Measurements on unstrained Ba2InSbSe5 (Cmc21) find a band gap of 1.92 eV (powder).
Task: estimate the PBE0@PBE result for Ba2InSbSe5 (Cmc21, #36) (+1.5% [001] uniaxial strain).
Answer: theoretical E_g 2.07 eV

Q: What does DFT-PBEsol give for HgZnSe2 (P3m1)?
A: The formation energy per atom is -0.40 eV atom⁻¹.

Q: What does revPBE give for an ultrathin sheet of TiS2?
A: The mean in-plane stiffness (2D Young's modulus) is 71.36 N/m.

Q: What does AM05 give for AgCu11Al4 (P-4m2) (remark: doubtful: it includes the strain energy of another functional's geometry)?
A: The formation energy per atom is -0.16 eV atom⁻¹.

Q: What does DFT-PBEsol give for LiInFe4O8 (F-43m, #216) (remark: not the ground state)?
A: The lattice constant a is 8.454 Å, the density is 5.201 g/cm3 and the ⟨d_NN⟩ is 2.004 Å.

Task: estimate the PBE+D3 result for Ba3In2O3S3 (Imm2, #44).
Answer: m_h* (harmonic average over directions) 4.787 m_0

Q: What does DFT-PBE give for CaMg2Sb2 (P-3m1, #164) (constrained to the CaMg2Bi2 lattice)?
A: The Θ_D (elastic) is 262.1 K.

Task: estimate the GFN1-xTB (tight binding) result for TaSi5C6 (P3m1, #156).
Answer: V/N 11.7 Å3/atom

Q: What does PET-OMAD-S (machine-learned potential) give for Ga2PSb (P3m1, #156)?
A: The formation energy per atom is -0.19 eV atom⁻¹.

Q: What does PET-OMat-S (machine-learned potential) give for FeCoB (Amm2, #38)?
A: The formation energy per atom is -0.28 eV atom⁻¹.

Task: estimate the DFT-PBEsol result for HfZr2O6 (I4/mmm, #139).
Answer: effective mass of electrons 0.81 m_0

Q: What does MACE-MPA-0 (machine-learned potential) give for La3TiAl2O9 (P4/mmm, #123)?
A: The c44 is 117.1 GPa, the VRH Poisson's ratio is 0.267, the speed of sound (longitudinal, polycrystalline) is 7.367 km/s, the transverse wave speed c_T in a polycrystalline solid is 4.154 km/s and the Θ_D (elastic) is 609.2 K.

Task: estimate the PBE+U result for K2FeSe2O6 (R-3m, #166).
Answer: formation energy per atom -1.67 eV atom⁻¹

Task: estimate the PBE0 result for ScAlB2N4 (Pm).
Answer: theoretical minimum direct energy gap 4.111 eV

Task: estimate the DFT-HSE06 result for Sn2SbNbO6 (Amm2).
Answer: theoretical E_g 1.92 eV

Task: estimate the PET-OMat-S (machine-learned potential) result for Tl2ZnBr4 (P21, #4) (remark: without LO-TO splitting).
Answer: ω_max(Γ) 206 cm⁻¹

Task: estimate the rev-vdW-DF2 result for Ge2Ga2Te5 (R3m, #160).
Answer: formation energy per atom -0.15 eV atom⁻¹

Task: estimate the SevenNet-0 (machine-learned potential) result for ZrVGe4 (F222, #22).
Answer: G_Hill 40.59 GPa and isotropic Young's modulus in the Voigt–Reuss–Hill (VRH) scheme 109.3 GPa

Q: What does DFT-PBEsol give for SrRh2 (Fd-3m)?
A: The formation energy per atom is -0.20 eV atom⁻¹.

Q: What does DFT-PBEsol give for Ti3VO6 (Pm, #6) (+2% [010] uniaxial strain)?
A: The lattice constant a is 4.845 Å, the length of lattice vector b is 2.961 Å, the unit cell dimension c is 7.580 Å, the density is 4.583 g/cm3, the ⟨d_NN⟩ is 1.973 Å and the distance from oxygen to the closest atom in its first coordination shell is 1.921 Å.

Task: estimate the DFT-PBEsol result for TaNbN (Cm) (-0.8% biaxial strain in the (001) plane).
Answer: distance from Ta to its farthest first-shell neighbor 2.141 Å and perpendicular strain ε_⊥ along the (001) normal 0.723 %

Task: estimate the DFT-r2SCAN result for HfSi2N4 (R3m, #160).
Answer: theoretical minimum direct energy gap 2.771 eV

Q: What does DFT-PBEsol give for Cd2BeS3 (P3m1, #156)?
A: The V/N is 21.1 Å3/atom.

Q: What does PET-OMat-S (machine-learned potential) give for Ru2GeSi (P21) (-1.5% uniaxial strain along [010])?
A: The strain-induced change in total energy is 1.484 meV/atom and the σ (uniaxial, tension positive) is -2.302 GPa.

Task: estimate the DFT-PBE result for a sheet of Sc2Ge2Se5.
Answer: electron affinity χ 4.88 eV

Q: What does DFT-PBEsol give for ZnSnAsSb (R3m) (-2% uniaxial strain along [1-100])?
A: The theoretical E_g is 0.00 eV.

Q: What does DFT-r2SCAN give for KCr3NbO9 (Pmn21, #31)?
A: The magnetic moment per atom is 0.43 μB/atom.

As measured, TiFeO3 (R-3) has an ordered moment of 4 μB (ilmenite, for Fe).
Task: estimate the PW91 result for ilmenite (TiFeO3).
Answer: average DOS within approximately ±0.2 eV of the Fermi level 0.438 states/eV per atom, degree of spin polarisation around E_F -100 % and largest single-site spin moment (m_max) 3.563 μ_B

Q: What does DFT-r2SCAN give for Pb3Mn2Si4O14 (P321, #150)?
A: The theoretical lowest unoccupied minus highest occupied band energy on the Brillouin-zone sampling grid (can exceed the band gap, 0 if smaller than 0.1 eV) is 0.69 eV.

Task: estimate the r2SCAN+rVV10 result for ScB2N3 (P63/mcm, #193) (constrained to the AlB2N3 lattice).
Answer: theoretical E_g 0.76 eV

Task: estimate the r2SCAN+rVV10 result for SrLaCuO4 (Cmmm, #65) ((001) in-plane biaxial strain of -2.4%).
Answer: average DOS within approximately ±0.4 eV of the Fermi level 0.241 states/eV per atom

Task: estimate the vdW-DF-C09 result for Sc2GeSb2Te7 (P-3m1, #164) (remark: doubtful: the gap is so narrow that the bands may be inverted).
Answer: m_h* (harmonic average over directions) 1.206 m_0